Computed values

Ag2CuIn4 (No. 12), at 1 GPa
functional: SG4
cell volume per atom: 20.3 Å^3/atom

MnCo2Al (No. 221)
functional: PBEsol+DMFT
max. long-lived d moment (PM state): 3.427 μ_B
largest instantaneous d-electron local moment: 3.618 μ_B

cadmium cyanamide (No. 122)
functional: PET-OMAD-S (machine-learned potential)
C44: 12.47 GPa
νH: 0.399
longitudinal acoustic velocity (polycrystalline average): 4.137 km/s
transverse sound velocity vt of the polycrystalline aggregate: 1.699 km/s
Debye temperature derived from elastic moduli: 224.6 K

FeCo3Au3 (R3m)
functional: EAM (force field)
wavenumber of the lowest-lying optical phonon at the Brillouin zone centre (negative if imaginary): 34.70 1/cm

Nb8Co3Cu (C222)
functional: PET-OMat-S (machine-learned potential)
remark: without LO-TO splitting
maximum zone-center phonon frequency (no LO-TO splitting): 302 1/cm

Li2SiTe3 (No. 157)
functional: DFT-PBEsol
E_form: -0.40 eV atom⁻¹

C18H8S4 (P21/c)
functional: rVV10
cell volume per atom: 11.6 Å^3/atom
expt.: volume = 12.03 Å³/atom (296 K, diffraction)

NaCaLaBr6 (No. 143), using the NaPbLaBr6 cell parameters
functional: DFT-PBEsol
compression modulus: 31 GPa

GaAl3N2As2 (No. 8), biaxial ε∥ = -1.5%, (010) plane
functional: DFT-HSE06
theoretical band-gap energy: 0.70 eV

FePtNi2 (No. 123)
functional: rSCAN
E_form: -0.23 eV atom⁻¹

AuGe4 (No. 152), using the IrGe4 cell parameters
functional: DFT (LDA)
electronic DOS in a window of about ±0.4 eV centered on the Fermi energy: 0.394 states/eV per atom

cadmium aluminate (No. 11)
functional: DFT-PBEsol
remark: doubtful
hole effective mass (harmonic mean over directions): 0.902 m0

Fe2VCSn (No. 123)
functional: PET-OMat-S (machine-learned potential)
remark: not the ground state
compression modulus: 123 GPa

K2Hf2O5 (No. 12)
functional: DFT-PBEsol
absorption edge at α = 10 μm⁻¹: 5.288 eV
reflectance at 589 nm: 8.721 %
refractive index at a wavelength of 589 nm: 1.838
extinction coefficient k at 589 nm: 0.000
refractive index at a wavelength of 193 nm: 2.460

Nb8Au (No. 139)
functional: PET-OMAD-S (machine-learned potential)
C44: 39.24 GPa
νH: 0.390
longitudinal acoustic velocity (polycrystalline average): 4.630 km/s
transverse sound velocity vt of the polycrystalline aggregate: 1.966 km/s
Debye temperature derived from elastic moduli: 254.8 K

SrNiAl2 (No. 63)
functional: DFT-HSE06
theoretical band-gap energy: 0.00 eV